Crystal; Symmetry; System; Theory; Remark; Result; lab value
SrMgNI; No. 187; -; HSE06; -; theoretical smallest direct gap 2.307 eV; -
Ga5P2AsBi2; C2; -; r2SCAN; doubtful: the gap is so narrow that the bands may be inverted; electron effective mass 0.02 electron masses; -
Sr2Si2AsP3; No. 5; -; r2SCAN; -; static dielectric constant 15.8; -
Cs2Ag2SeTe; No. 99; -; PBEsol; -; volume 31.5 Å³ per atom; -
PbCdBr2I2; No. 12; -; LDA; without LO-TO splitting; highest zone-center phonon 142 cm⁻¹; -
Al2B6N5P3; No. 156; (0001)-plane biaxial strain: -1.5%; PET-OMAD-S (machine-learned potential); -; "energy relative to the unstrained cell 6.048 meV/atom; mean in-plane stress, positive in tension -7.167 GPa"; -
lanthanum silver oxide LaAgO; No. 129; -; PBEsol; -; "shear modulus (Hill average) 23.95 GPa; Young's modulus (Hill average) 64.16 GPa; elastic constant C11 113.4 GPa; elastic constant C12 47.03 GPa; elastic constant C13 46.27 GPa; elastic constant C33 94.92 GPa"; -
sodium chromium hydride Na3CrH6; No. 148; -; revTPSS; -; largest spin moment on one atom 2.903 μB; -
CdAlNO; Pmc21; -; RPA@r2SCAN; -; formation energy -1.48 eV per atom; -
intermetallic Nb5Fe; No. 123; (001)-plane biaxial strain: -0.8%; MEAM (force field); -; lowest optical phonon at the zone centre (negative if imaginary) 62.92 cm⁻¹; -
beryllium zinc selenide BeZnSe2; No. 156; uniaxial strain ∥ [0001]: -4.5%; r2SCAN; -; "lattice constant a 3.861 Å; lattice constant c 6.039 Å; density 4.948 g/cm³; mean distance to the nearest neighbour 2.266 Å; shortest distance from Se to its first shell of neighbours 2.182 Å; longest distance from Se to its first shell of neighbours 2.387 Å"; -
rock salt strontium selenide; -; -; HSE06; -; theoretical smallest direct gap 3.753 eV; smallest direct gap = 4.47 eV (NaCl structure, 2 K, at X)
Ti2Rh4SiGe; No. 65; -; HISS; without LO-TO splitting; highest zone-center phonon 379 cm⁻¹; -
Sn2PbGeSe8; P2/m; +3% shear strain between [100] and [010]; HSE06; -; density of states within about 0.4 eV of the Fermi level 0.401 states/eV per atom; -
intermetallic ZrZn2Ga; No. 225; -; MS-PBEl; -; "density of states within about 0.2 eV of the Fermi level 0.552 states/eV per atom; mean Fermi velocity 6.581 10⁵ m/s"; -
magnesium beryllium zinc sulfide Mg2BeZnS4; No. 160; -; PET-OMat-S (machine-learned potential); -; "elastic constant C44 19.01 GPa; Poisson's ratio (Hill average) 0.327; longitudinal speed of sound in a polycrystal 6.116 km/s; transverse speed of sound in a polycrystal 3.099 km/s; elastic Debye temperature 380.1 K"; -
PtPbS2Se; C2/m; -; AM05; -; density of states within about 0.2 eV of the Fermi level 0.093 states/eV per atom; -
samarium oxysulfide; No. 164; -; PBEsol; -; magnetic moment 2.00 μB per atom; -
TiPdSi; Pnma; -; PET-OMAD-S (machine-learned potential); -; volume 14.5 Å³ per atom; -
ZrTi3N2; Imma; -; MS-PBEl; -; theoretical band gap 0.00 eV; -
cubic pyrochlore calcium pyrotantalate; -; at 2.5 GPa; LDA; -; theoretical smallest direct gap 2.387 eV; -
BeMgSn2P4; I-42m; -; TASK; -; theoretical band gap 1.46 eV; -
intermetallic LiHfPtGa; No. 216; -; MACE-MPA-0 (machine-learned potential); -; formation energy -0.81 eV per atom; -
C40 chromium disilicide; No. 180; (0001)-plane biaxial strain: -1%; PET-OMat-S (machine-learned potential); -; volume 11.7 Å³ per atom; unstrained CrSi2 (P6422): volume = 12.02 Å³/atom (diffraction)